tetragonal CsY2CAs [P4mm], under +1% of biaxial strain in the (001) plane (on the ordered crystal's own axes); PBE0; calculated largest eigenvalue gap in the neighborhood of the Fermi level: 1.844 eV; calculated E_gap (HOMO-LUMO): 1.844 eV
monoclinic Ge3Si3N8 [Pm], substitutional C impurity at the N site (site 7 of 8), 1 in 16; HSE06@PBE; calculated largest eigenvalue gap in the neighborhood of the Fermi level: 2.290 eV; calculated E_gap (HOMO-LUMO): 2.049 eV; total spin magnetic moment of the cell: 1 μB; highest spin moment of any atom: 0.228 μB
monoclinic SnGe3Si2N8 [Pm]; HSEsol; calculated largest eigenvalue gap in the neighborhood of the Fermi level: 3.473 eV; calculated E_gap (HOMO-LUMO): 3.473 eV
hexagonal WSSe [P-6m2]; PBE+D3(BJ); calculated largest eigenvalue gap in the neighborhood of the Fermi level: 0.570 eV; calculated E_gap (HOMO-LUMO): 0.570 eV; vs experiment: WSSe (P3m1): optical gap 1.84 eV (film, 1 layer, photoluminescence band centre)
willemite-II Si3N4; PBE+D3; calculated largest eigenvalue gap in the neighborhood of the Fermi level: 4.160 eV; calculated E_gap (HOMO-LUMO): 4.160 eV; vs experiment: Si3N4 (amorphous): band gap 5.0 eV (stoichiometric)
HfNCl, substitutional Zr impurity at the Hf site in a sheet, 1 in 8; DFT (LDA); calculated largest eigenvalue gap in the neighborhood of the Fermi level: 2.151 eV; calculated E_gap (HOMO-LUMO): 2.151 eV
TiO2(B) [C2/m], neutral Ti vacancy (6-fold site), 36-atom cell; AM05; calculated largest eigenvalue gap in the neighborhood of the Fermi level: 2.132 eV; calculated E_gap (HOMO-LUMO): 0.170 eV; vs experiment: TiO2 (TiO2 (B), C2/m): band gap 3.0 eV (n-type)
monoclinic GeSiO4 [Pc]; DFT-PBE; calculated largest eigenvalue gap in the neighborhood of the Fermi level: 3.997 eV; calculated E_gap (HOMO-LUMO): 3.997 eV
HfTiO4 [Pc], neutral Ti vacancy, 24-atom cell; DFT-HSE06; calculated largest eigenvalue gap in the neighborhood of the Fermi level: 1.701 eV; calculated E_gap (HOMO-LUMO): 0.957 eV; total spin magnetic moment of the cell: 4 μB; highest spin moment of any atom: 0.729 μB; vs experiment: HfTiO4 (orthorhombic, Pbcn): optical gap 3.42 eV (film, annealed, indirect allowed transition, XPS Hf:Ti 0.38:0.62, optical absorption)
monoclinic Ga2CS [Cm], under +3.6% of biaxial strain in the (10-10) plane (on the ordered crystal's own axes); HSE06@PBE; calculated largest eigenvalue gap in the neighborhood of the Fermi level: 1.696 eV; calculated E_gap (HOMO-LUMO): 1.696 eV
monoclinic YScTa2O8 [P2]; DFT (LDA); calculated largest eigenvalue gap in the neighborhood of the Fermi level: 4.095 eV; calculated E_gap (HOMO-LUMO): 4.095 eV
triclinic BiSb5Te9 [P1], neutral Te vacancy defect (site 4 of 9), 30-atom cell; r²SCAN+rVV10; calculated largest eigenvalue gap in the neighborhood of the Fermi level: 0.437 eV; calculated E_gap (HOMO-LUMO): 0.437 eV
thortveitite-type Mg2As2O7; HSE06+D3(BJ)-ATM; calculated largest eigenvalue gap in the neighborhood of the Fermi level: 5.083 eV; calculated E_gap (HOMO-LUMO): 5.083 eV
AlB5N6 [Cm], neutral N vacancy (site 1 of 6), 36-atom cell; rVV10; calculated largest eigenvalue gap in the neighborhood of the Fermi level: 0.971 eV; calculated E_gap (HOMO-LUMO): 0.534 eV
tetragonal NaBiF2Cl2 [P4mm]; HSE06@PBE; calculated largest eigenvalue gap in the neighborhood of the Fermi level: 3.965 eV; calculated E_gap (HOMO-LUMO): 3.965 eV
tetragonal GeSi5N8 [I-4], neutral Ge antisite on the Si site (site 2 of 2), 28-atom cell; HSE06@PBE; calculated largest eigenvalue gap in the neighborhood of the Fermi level: 4.906 eV; calculated E_gap (HOMO-LUMO): 4.906 eV
SiGe [P1]; GFN1-xTB (tight binding); calculated largest eigenvalue gap in the neighborhood of the Fermi level: 0.203 eV; calculated E_gap (HOMO-LUMO): 0.203 eV; vs experiment: Si0.5Ge0.5 (alloy, amorphous): optical gap 1.43 eV (film, hydrogenated a-Si,Ge:H, about 50 at.% Ge, magnetron sputtered, Tauc plot)
Al2AsSb [R3m], neutral Sb vacancy, 28-atom cell; PBEsol0 (remark: doubtful: the moment doesn't fit the electron count, so bands are partly filled on this k-mesh); calculated largest eigenvalue gap in the neighborhood of the Fermi level: 1.192 eV; calculated E_gap (HOMO-LUMO): 0.000 eV; total spin magnetic moment of the cell: 0.750 μB; highest spin moment of any atom: 0.050 μB
rhombohedral CdBe3SSe3 [R3m], substitutional Sb impurity at the S site, 1 in 4; DFT-PBEsol; calculated largest eigenvalue gap in the neighborhood of the Fermi level: 1.620 eV; calculated E_gap (HOMO-LUMO): 0.000 eV
delafossite CuInO2 [R-3m]; DFT-HSE06; calculated largest eigenvalue gap in the neighborhood of the Fermi level: 1.760 eV; calculated E_gap (HOMO-LUMO): 1.760 eV
rhombohedral InAlO3 [R32], substitutional Sc impurity at the In site, 1 in 8; DFT-PBE; calculated largest eigenvalue gap in the neighborhood of the Fermi level: 2.568 eV; calculated E_gap (HOMO-LUMO): 2.568 eV
Pb2ZnO3 [P4mm]; rev-vdW-DF2; calculated largest eigenvalue gap in the neighborhood of the Fermi level: 1.501 eV; calculated E_gap (HOMO-LUMO): 1.501 eV
Sn2SeS3, nanosheet; DFT-HSE06; calculated largest eigenvalue gap in the neighborhood of the Fermi level: 1.976 eV; calculated E_gap (HOMO-LUMO): 1.976 eV
orthorhombic LiNbO2 [Cmcm], substitutional N impurity at the O site, under -1% of biaxial strain in the (11-20) plane, 6.25% N; DFT-r2SCAN (remark: doubtful); calculated largest eigenvalue gap in the neighborhood of the Fermi level: 1.281 eV
cubic LiH [Fm-3m], neutral H vacancy defect, 54-atom cell; DFT-PBEsol; calculated largest eigenvalue gap in the neighborhood of the Fermi level: 1.710 eV; calculated E_gap (HOMO-LUMO): 0.512 eV
trigonal HfSnSSe3 [P3m1], neutral Se antisite on the Sn site, 24-atom cell; HSE06@PBE; calculated largest eigenvalue gap in the neighborhood of the Fermi level: 1.057 eV; calculated E_gap (HOMO-LUMO): 1.057 eV
monoclinic Ge2SiN4 [Cc], neutral Si antisite on the Ge site (site 2 of 2), 28-atom cell; HSE03; calculated largest eigenvalue gap in the neighborhood of the Fermi level: 3.625 eV; calculated E_gap (HOMO-LUMO): 3.625 eV
Ga2AlPAs2 [Imm2]; AM05; calculated largest eigenvalue gap in the neighborhood of the Fermi level: 1.459 eV; calculated E_gap (HOMO-LUMO): 1.459 eV
trigonal Cd2SeTe [P3m1], neutral Se vacancy defect, 36-atom cell; PBE+D4; calculated largest eigenvalue gap in the neighborhood of the Fermi level: 0.809 eV; calculated E_gap (HOMO-LUMO): 0.809 eV
CdZn3S2Se2 [P3m1]; PBE+D3 (remark: doubtful: the cell isn't fully relaxed); calculated largest eigenvalue gap in the neighborhood of the Fermi level: 0.775 eV; calculated E_gap (HOMO-LUMO): 0.775 eV
orthorhombic SiO2 [Ima2]; DFT-HSE06; calculated largest eigenvalue gap in the neighborhood of the Fermi level: 7.415 eV; calculated E_gap (HOMO-LUMO): 7.415 eV; vs experiment: SiO2 (phase not stated): band gap 9.0 eV (indirect)
tetragonal SnSiGe2 [P-4m2]; PBE+D3; calculated largest eigenvalue gap in the neighborhood of the Fermi level: 0.238 eV; calculated E_gap (HOMO-LUMO): 0.238 eV